{"compound": "Cd2HgS2Se", "space_group": "P3m1, no. 156", "method": "HSE06@PBE", "calculated band gap [eV]": 0.94}
{"compound": "WCrS2Se2", "space_group": "P3m1", "system": "-2% biaxial strain in the (0001) plane", "method": "HSE06", "calculated band gap [eV]": 0.85}
{"compound": "ordered Al0.75In0.25N", "space_group": "Pm-3m, no. 221", "method": "LDA", "calculated band gap [eV]": 1.87}
{"compound": "Li2S", "space_group": "P63/mmc", "method": "PBEsol+U", "calculated band gap [eV]": 3.45}
{"compound": "ordered In0.5Ga0.5N", "space_group": "P3m1, no. 156", "system": "uniaxial strain ∥ [0001]: +1%", "method": "PBE", "remark": "doubtful: the gap is so narrow that the bands may be crossed or inverted", "calculated band gap [eV]": 0.07, "experiment": "In0.5Ga0.5N (alloy, wurtzite, P63mc): band gap = 1.75 eV (film, 295 K, optical absorption)"}
{"compound": "ordered Ge0.7Si0.3", "space_group": "R3m, no. 160", "method": "PBE0", "calculated band gap [eV]": 1.53}
{"compound": "hafnium silicate (HfSiO4)", "space_group": "P-4m2, no. 115", "method": "HSE06@PBE", "calculated band gap [eV]": 4.01, "experiment": "HfSiO4 (amorphous): band gap = 6.0 eV"}
{"compound": "D019 Ti3Ga", "space_group": "P63/mmc", "system": "+1.5% uniaxial strain along [11-20]", "method": "r2SCAN", "calculated band gap [eV]": 0.00}
{"compound": "ordered Mg0.75Zn0.25O", "space_group": "Pm-3m, no. 221", "method": "HSE06@PBE", "calculated band gap [eV]": 4.00}
{"compound": "GeSi5", "space_group": "P3m1, no. 156", "system": "external pressure of 3 GPa", "method": "HSE06", "calculated band gap [eV]": 1.07}
{"compound": "InBNSb", "space_group": "P-6m2", "method": "HSE06+D3(BJ)", "calculated band gap [eV]": 0.00}
{"compound": "BaSrZrSnO6", "space_group": "F-43m, no. 216", "system": "(001) plane strained biaxially by -0.8%", "method": "PBEsol", "calculated band gap [eV]": 4.43}
{"compound": "KLaPt2Sb2", "space_group": "Pmm2, no. 25", "system": "under biaxial strain of -1.5% in the (001) plane, other dimensions fixed", "method": "PBE", "calculated band gap [eV]": 0.00}
{"compound": "ordered Sn0.2Ge0.8Se0.6Te0.4", "space_group": "R3m, no. 160", "method": "PBEsol", "calculated band gap [eV]": 0.28}
{"compound": "ordered Hf0.4Zr0.6O2", "space_group": "C2/m, no. 12", "system": "strained +4.5% in shear between [001] and [010]", "method": "PBE0@PBE", "calculated band gap [eV]": 6.17}
{"compound": "Sr3HfSn2O9", "space_group": "P4/mmm, no. 123", "method": "HSE06@PBE", "calculated band gap [eV]": 3.65}
{"compound": "RuVO4", "space_group": "Cmmm, no. 65", "method": "PBEsol", "calculated band gap [eV]": 0.00}
{"compound": "lead telluride (PbTe)", "space_group": "Cmcm, no. 63", "method": "r2SCAN", "calculated band gap [eV]": 0.89, "experiment": "PbTe (rock salt, Fm-3m): band gap = 0.31 eV (300 K)"}
{"compound": "rubidium fluoride (RbF)", "space_group": "Fm-3m, no. 225", "system": "using the CsF cell parameters", "method": "PBEsol", "calculated band gap [eV]": 4.98, "experiment": "unstrained RbF (NaCl structure, Fm-3m): band gap = 10.3 eV"}
{"compound": "CoPd", "space_group": "Pmmn", "system": "+1.5% biaxial strain in the (010) plane, other dimensions held", "method": "PBEsol", "calculated band gap [eV]": 0.00, "experiment": "unstrained Pd0.5Co0.5 (alloy): band gap = 0 eV (metallic, no gap)"}
{"compound": "PtCu2Al3", "space_group": "P4/mmm, no. 123", "system": "using the NiCu2Al3 cell parameters", "method": "PBEsol", "calculated band gap [eV]": 0.00}
{"compound": "Na2MgCd", "space_group": "P63/mmc", "method": "LDA", "calculated band gap [eV]": 0.00}
{"compound": "GaAlO3", "space_group": "R3, no. 146", "method": "HSE06@PBE", "calculated band gap [eV]": 5.29, "experiment": "GaAlO3 (alloy, R-3c): band gap = 6.45 eV (film, XPS energy-loss onset)"}
{"compound": "normal spinel magnesium gallate", "system": "(001) plane strained biaxially by -2%", "method": "HSE06@PBE", "calculated band gap [eV]": 5.04}